First-principles data

[DFT (PBEsol)] HfTiCo3GeSi3 (Pm): V/N = 13.2 Å³/atom
[PBE+U] monoclinic Mn4ZnNiO8 (C2/m, no. 12): V/N = 11.4 Å³/atom
[MACE-MPA-0 (machine-learned potential)] Pt2In3Ga (P-4m2): V/N = 21.7 Å³/atom
[DFT (PBE)] huntite-type Ga3YB4O12: V/N = 9.9 Å³/atom
[PET-OMAD-S (machine-learned potential)] monoclinic WZr2HfC4 (Cm, no. 8), +1% uniaxial strain parallel to [001]: V/N = 11.9 Å³/atom
[DFT (PBE)] orthorhombic PtTiSi (Pnma, no. 62), biaxial ε∥ = +2.4%, (100) plane: V/N = 15.4 Å³/atom
[PET-OMAD-S (machine-learned potential)] Al2Pd3 (Fmmm): V/N = 14.1 Å³/atom
[rVV10] Zr2Rh4AlAs (R-3m): V/N = 16.5 Å³/atom
[DFT (PBEsol)] hexagonal Mo2W2TaC5 (P-6m2, no. 187), P-6m2-ordered, unlike-pair fraction 7%: V/N = 10.4 Å³/atom
[SevenNet-l3i5 (machine-learned potential)] SnTe (P-6m2): V/N = 32.8 Å³/atom; vs measured: SnTe (Fm-3m): volume 31.55 Å³/atom (diffraction)
[PET-MAD-S 1.6 (machine-learned potential)] In2GaAlS6 (P-6m2), at 0.5 GPa: V/N = 20.8 Å³/atom
[DFT (PBE)] BaNb2Bi2O11 (R-3m): V/N = 18.0 Å³/atom
[SevenNet-0 (machine-learned potential)] monoclinic SnBi2MgO6 (Cm, no. 8): V/N = 14.3 Å³/atom
[DFT (PBE)] rock-salt ZnS (Fm-3m, no. 225): V/N = 16.6 Å³/atom; vs measured: ZnS (P63mc): volume 19.81 Å³/atom (diffraction)
[DFT-LDA] W (Im-3m): V/N = 15.4 Å³/atom; vs measured: volume 15.85 Å³/atom (298 K, diffraction)
[SevenNet-l3i5+D3(BJ) (machine-learned potential)] ilmenite-type SnZnO3, biaxial ε∥ = +0.5%, (10-10) plane: V/N = 11.7 Å³/atom
[PET-OMAD-S (machine-learned potential)] orthorhombic Ti2AlLiO6 (Pmm2, no. 25), under 6 GPa pressure: V/N = 10.3 Å³/atom
[MACE-MPA-0 (machine-learned potential)] NiTi austenite: V/N = 13.7 Å³/atom; vs measured: NiTi (P21/m): volume 13.68 Å³/atom (diffraction)
[DFT (PBEsol)] rhombohedral MnCdSe2 (R-3m, no. 166), biaxial ε∥ = +1.2%, (0001) plane: V/N = 20.9 Å³/atom
[PET-OMat-S (machine-learned potential)] InGaTe2 (I222), +1% biaxial strain in the (010) plane: V/N = 31.6 Å³/atom
[SevenNet-l3i5 (machine-learned potential)] trigonal ordered Al0.5Ga0.5N (P3m1, no. 156): V/N = 11.2 Å³/atom
[DFT (PBE)] BaPbSn2O6 (Pmm2), -1% biaxial strain in the (100) plane: V/N = 14.3 Å³/atom
[SevenNet-l3i5 (machine-learned potential)] triclinic V2PbP4O14 (P-1, no. 2): V/N = 13.1 Å³/atom; vs measured: volume 12.33 Å³/atom (diffraction)
[DFT (PBEsol)] rhombohedral Co8TaTi3 (R3m, no. 160): V/N = 11.8 Å³/atom
[DFT (PBEsol)] Hf2NbTi2C5 (Imm2), +1% biaxial strain in the (001) plane: V/N = 11.2 Å³/atom
[PBE+D3(BJ)] rock-salt CsBr: V/N = 47.9 Å³/atom
[DFT (PBEsol)] tetragonal PtRhW6 (P4/mmm, no. 123), biaxial ε∥ = +1%, (001) plane: V/N = 15.4 Å³/atom
[PET-MAD-S 1.6 (machine-learned potential)] tetragonal Sn2Sc2Ca (P4mm, no. 99), under 6 GPa pressure: V/N = 30.2 Å³/atom
[DFT (PBEsol)] Mn2Fe2N (Cmmm): V/N = 9.8 Å³/atom
[GFN1-xTB (tight binding)] hexagonal ordered Si0.5Sn0.5 (P-6m2, no. 187): V/N = 27.4 Å³/atom
[PBE+U] CdCoF4 (Cmmm): V/N = 14.0 Å³/atom
[PET-OMAD-S+D3(BJ) (machine-learned potential)] Ba2ZrPbO6 (P4/mmm), -1.5% uniaxial strain along [001]: V/N = 14.8 Å³/atom